DFT results

revPBE gives In incorporated on the Si sublattice (next to 2 Hf, 6 Si and 4 Ti) in Ti₃HfSi₈ in Amm2 (with 6.25% indium) a N(E) within ~0.4 eV of EF of 0.290 states/eV per atom.
HSE06 predicts that Al7As4Sb3 in R3m has a calculated widest gap in the density of states around EF of 1.223 eV and a calculated ε(lowest unoccupied) − ε(highest occupied) of 1.223 eV. In the lab, Al7As4Sb3 (alloy, F-43m) shows a band gap of 1.64 eV (film, photocurrent spectrum).
PBE predicts that PdIrGe in P4/nmm has a N(E) within ~0.4 eV of EF of 0.676 states/eV per atom.
PBE predicts that the (112̄0) face of delafossite silver aluminium oxide in R3̄m (5.8 Å thick film) has a calculated lowest direct band-gap energy E_dir of 1.469 eV.
PBE predicts that Al₂CuTa in Fmmm (remark: doubtful) has a N(E) within ~0.4 eV of EF of 0.956 states/eV per atom.
RPBE gives the (001) surface of rock-salt PbSe in Fm-3m (15.2 Å film) (remark: doubtful: it includes the strain energy of another functional's geometry) a specific surface energy of 0.09 J/m^2.
rev-vdW-DF2 gives W₄SSe₇ in Cm a calculated energy gap of 0.96 eV.
PBEsol gives Pt incorporated on the Ru sublattice in SiRu in P4/mmm (-0.8% biaxial strain in the (001) plane, 1/16 doping) (remark: doubtful) a N(E) within ~0.4 eV of EF of 0.269 states/eV per atom.
PBE+D3(BJ) gives an atomically thin sheet of W₃S₄Se₂ in Cm (1 ML) a formation energy of -0.71 eV atom⁻¹.
PBEsol gives the (100) surface of Co2NiSi6 in I4/mmm (7.5 Å film) a specific surface energy of 1.88 J/m^2.
PBEsol gives a neutral missing Mo atom (site 1 of 2) in Mo₃VN₄ in P3̄m1 (simulation box of 32 atoms) a N(E) within ~0.4 eV of EF of 0.447 states/eV per atom.
rev-vdW-DF2 gives the (110) face of half-Heusler SnCuMg (8.7 Å thick film) a workfunction of 4.37 eV.
MACE-MPA-0 (machine-learned potential) predicts that the (110) surface of V2MnCo in P4/mmm (4.0 Å film) has a specific surface energy of 2.10 J/m^2.
PBE+D3(BJ) gives an atomically thin sheet of β-plumbous oxide (1 ML) a conduction band minimum below the vacuum level of 2.08 eV.
SCAN predicts that Co6Ni2SiGe3 in Pm has a magnetic moment per atom of 0.39 μB per atom.
SevenNet-0 (machine-learned potential) gives NiZrSi₂ in Pmn2₁ a formation energy of -0.65 eV atom⁻¹.
MACE-MPA-0 (machine-learned potential) gives GaIn₃Te₄ in I422 a formation energy of -0.28 eV atom⁻¹.
PBE+D3(BJ) gives an atomically thin sheet of ZnSnSe₂ in R3m (layer count 3) an average nearest-neighbor distance of 2.565 angstrom, a thickness between the outermost atoms of 20.59 angstrom and a mean interlayer d-spacing of 7.854 angstrom.
PET-OMat-S (machine-learned potential) gives the (001) surface of TiCoSi in Pnma (10.3 Å film) a specific surface energy of 2.51 J/m^2.
PBEsol predicts that RbKTc2O8 in I-4 has a calculated density of 3.514 g cm⁻³, an average nearest-neighbor distance of 1.901 angstrom, a lattice parameter a of 5.744 angstrom, a c-axis length of 12.85 angstrom, an average distance from K to its 8 nearest neighbors of 2.858 angstrom and an average distance from Rb to its 8 nearest neighbors of 2.903 angstrom.
LDA gives an atomically thin sheet of GeBi₂Te₄ in R3m (layer count 2) (remark: doubtful) a workfunction of 4.45 eV.
r2SCAN predicts that Sn₆V₅NbY in Cmm2 has an average distance from V to its 10 nearest neighbors of 2.806 angstrom.
rev-vdW-DF2 predicts that MoWTe₄ in Pmma has a lattice parameter a of 14.08 angstrom, a unit cell dimension b of 3.536 angstrom and a c-axis length of 6.125 angstrom.
HSE06@PBE predicts that the (101̄0) face of α-quartz silicon(IV) oxide (11.4 Å thick film) has an E_vac − E_VBM of 8.72 eV. As measured, SiO2 (amorphous) has an ionisation energy of 9.4 eV.